DFT results

LaAuTi2O6 (P4/mmm) / HSE03 / calculated minimum vertical band gap: 2.919 eV
MgCd3S2Se2 (Cm), ε_biax = -3% in the (001) plane, all other strains zero / PBEsol / calculated minimum vertical band gap: 1.040 eV
h-boron nitride / GW (G₀W₀@PBEsol) / calculated minimum vertical band gap: 5.122 eV; vs measured: BN (hexagonal (h-BN), P63/mmc): smallest direct gap = 6.4 eV (film, 300 K, photocurrent spectroscopy)
PbCd2Se3 (P-3m1) / r2SCAN / calculated minimum vertical band gap: 1.148 eV
BaSrZr2O6 (Pmm2) / PBE / calculated minimum vertical band gap: 3.510 eV
wurtzite aluminium nitride, under biaxial strain of +1.6% in the (10-10) plane / LDA / calculated minimum vertical band gap: 4.357 eV; vs measured: unstrained AlN (wurtzite, P63mc): band gap = 6.2 eV (300 K, direct)
Cs2PbSnBr6 (P4/mmm), +1.2% uniaxial strain along [100] / PBE / calculated minimum vertical band gap: 1.047 eV
cubic yttrium sesquioxide, under biaxial strain of -1% in the (001) plane / PBE / calculated minimum vertical band gap: 4.283 eV; vs measured: unstrained Y2O3 (cubic, Ia-3): band gap = 5.6 eV